DFT results

1. manganese iron silicide MnFeSi<sub>2</sub> in #4, (10-1) face: r2SCAN surface energy 1.75 J/m^2
2. ScBC in P63/mmc: r2SCAN density ρ 4.18 g cm⁻³, energy relative to the most stable decomposition products 48 meV atom⁻¹, total DOS at the Fermi energy 0.12 per eV per atom
3. CaPtCd intermetallic in #62, (100) face: r2SCAN workfunction 2.81 eV
4. LaPd4In2 in I4/mmm: r2SCAN mean atomic volume 19.3 Å3/atom
5. titanium molybdenum boride TiMoB in #63, (150) face: r²SCAN+rVV10 workfunction 4.72 eV
6. Ag2HgSnTe2S2 in No. 5: r²SCAN+rVV10 bulk modulus B 43 GPa
7. zircon-type TmVO<sub>4</sub>: r2SCAN mean atomic volume 12.8 Å3/atom; vs expt.: volume 12.66 Å³/atom (diffraction)
8. Y3Fe2Si3 in Cmcm, compare: mixture: LDA against the same mixture relaxed again ΔE<sub>LDA</sub> vs. competing-phase mixture -35 meV atom⁻¹
9. BaSiN<sub>2</sub> in #64: the study of doping limits (r²SCAN, against HSE06's band edges) n-type Fermi-level pinning position below the conduction band edge 0.64 eV, p-type dopability limit above the valence band edge 0.11 eV, lower of the n-type and p-type doping limits 0.11 eV
10. silver zinc indium sulfide Ag<sub>2</sub>ZnIn<sub>2</sub>S<sub>5</sub> in #8, H<sub>i</sub>: the study of a defect (r²SCAN, against HSE06's band edges) formation energy of the defect with the Fermi level at mid-gap, under growth conditions that favour it 0.93 eV
11. manganese gallium carbide Mn<sub>3</sub>GaC in #221: r2SCAN bulk modulus B 115 GPa
12. silver tin selenide Ag<sub>4</sub>SnSe<sub>5</sub> in #87: r²SCAN+rVV10 mean atomic volume 21.3 Å3/atom